{"formula": "AuAgZn2", "sg": "Fm-3m", "xc": "r2SCAN meta-GGA", "lowest Γ-point phonon frequency excluding acoustic modes (imaginary reported as negative) [cm^-1]": 96.57}
{"formula": "MgCu2-type HfMo2", "xc": "SevenNet-l3i5 (machine-learned potential)", "lowest Γ-point phonon frequency excluding acoustic modes (imaginary reported as negative) [cm^-1]": 103.0}
{"formula": "Ru2Ni5Ge2Si2", "sg": "P3m1", "xc": "MACE-MPA-0 (machine-learned potential)", "lowest Γ-point phonon frequency excluding acoustic modes (imaginary reported as negative) [cm^-1]": 44.93}
{"formula": "TaSiC2", "sg": "P63mc", "xc": "PET-MAD-S 1.6 (machine-learned potential)", "lowest Γ-point phonon frequency excluding acoustic modes (imaginary reported as negative) [cm^-1]": 71.39}
{"formula": "hexagonal diamond Si", "sg": "P63/mmc", "case": "+1% uniaxial strain along [1-100]", "xc": "PW91", "lowest Γ-point phonon frequency excluding acoustic modes (imaginary reported as negative) [cm^-1]": 103.2}
{"formula": "TiSiC2", "sg": "P3m1", "xc": "PET-MAD-S 1.6 (machine-learned potential)", "lowest Γ-point phonon frequency excluding acoustic modes (imaginary reported as negative) [cm^-1]": 122.8}
{"formula": "In2CS", "sg": "P3m1", "xc": "DFT-LDA", "lowest Γ-point phonon frequency excluding acoustic modes (imaginary reported as negative) [cm^-1]": 64.31}
{"formula": "ordered InTe0.125S0.125Se0.75", "sg": "R3m", "case": "-2% (0001) biaxial strain", "xc": "PBE+D3(BJ)", "lowest Γ-point phonon frequency excluding acoustic modes (imaginary reported as negative) [cm^-1]": 37.92}
{"formula": "ZrSn3S8", "sg": "R-3m", "xc": "r2SCAN+D3(BJ)-ATM", "lowest Γ-point phonon frequency excluding acoustic modes (imaginary reported as negative) [cm^-1]": 28.29}
{"formula": "La2Sc2PbSi", "sg": "I4mm", "xc": "PET-OMAD-S (machine-learned potential)", "lowest Γ-point phonon frequency excluding acoustic modes (imaginary reported as negative) [cm^-1]": 59.03}
{"formula": "titania", "sg": "P42/mnm", "case": "in the unit cell of GeO2", "xc": "DFT (PBEsol)", "lowest Γ-point phonon frequency excluding acoustic modes (imaginary reported as negative) [cm^-1]": -72.34, "mean electronic dielectric constant ε∞": 7.857, "static refractive index n(0) averaged over directions": 2.803, "measured": "unstrained TiO2 (P42/mnm): electronic permittivity = 6.34 (average over crystal directions); unstrained TiO2 (rutile, P42/mnm): refractive index = 2.903 (at 589 nm, higher of two principal indices)"}
{"formula": "ordered Hf0.25Zr0.75O2", "sg": "P-42m", "case": "-1% (110) biaxial strain", "xc": "DFT (PBEsol)", "lowest Γ-point phonon frequency excluding acoustic modes (imaginary reported as negative) [cm^-1]": 93.23, "mean electronic dielectric constant ε∞": 5.508, "static refractive index n(0) averaged over directions": 2.347}
{"formula": "half-Heusler ScNiBi", "case": "under biaxial strain of -2.4% in the (001) plane, other dimensions fixed", "xc": "DFT (PBE)", "lowest Γ-point phonon frequency excluding acoustic modes (imaginary reported as negative) [cm^-1]": 180.8}
{"formula": "CSi3", "sg": "P-4m2", "case": "at 9 GPa", "xc": "Tersoff (force field)", "lowest Γ-point phonon frequency excluding acoustic modes (imaginary reported as negative) [cm^-1]": 330.3}
{"formula": "Ba2SeS", "sg": "P4/mmm", "xc": "rev-vdW-DF2", "lowest Γ-point phonon frequency excluding acoustic modes (imaginary reported as negative) [cm^-1]": 56.47}
{"formula": "ordered GeS0.5Se0.5", "sg": "R-3m", "xc": "rev-vdW-DF2", "lowest Γ-point phonon frequency excluding acoustic modes (imaginary reported as negative) [cm^-1]": -107.6}
{"formula": "Nb4GeC3", "sg": "P-43m", "xc": "WC", "lowest Γ-point phonon frequency excluding acoustic modes (imaginary reported as negative) [cm^-1]": 108.9}
{"formula": "PbGe2Te3", "sg": "P-3m1", "xc": "DFT (PBE)", "lowest Γ-point phonon frequency excluding acoustic modes (imaginary reported as negative) [cm^-1]": -62.11}
{"formula": "tantalum(IV) sulfide", "case": "sheet", "xc": "SevenNet-l3i5 (machine-learned potential)", "lowest Γ-point phonon frequency excluding acoustic modes (imaginary reported as negative) [cm^-1]": 139.2}
{"formula": "Ge3Si8C", "sg": "Cm", "xc": "GFN1-xTB (tight binding)", "lowest Γ-point phonon frequency excluding acoustic modes (imaginary reported as negative) [cm^-1]": -118.8}
{"formula": "TiMoN2", "sg": "P-6m2", "xc": "DFT (PBE)", "lowest Γ-point phonon frequency excluding acoustic modes (imaginary reported as negative) [cm^-1]": 168.6}
{"formula": "cubic SZO", "xc": "DFT (PBE)", "lowest Γ-point phonon frequency excluding acoustic modes (imaginary reported as negative) [cm^-1]": -74.50, "mean electronic dielectric constant ε∞": 4.587, "static refractive index n(0) averaged over directions": 2.142, "birefringence (ne − no)": 0.000}
{"formula": "NaAu2N", "sg": "P4/mmm", "xc": "SevenNet-l3i5 (machine-learned potential)", "lowest Γ-point phonon frequency excluding acoustic modes (imaginary reported as negative) [cm^-1]": 63.98}
{"formula": "L21 LaCu2In", "xc": "DFT (PBEsol)", "lowest Γ-point phonon frequency excluding acoustic modes (imaginary reported as negative) [cm^-1]": 85.05}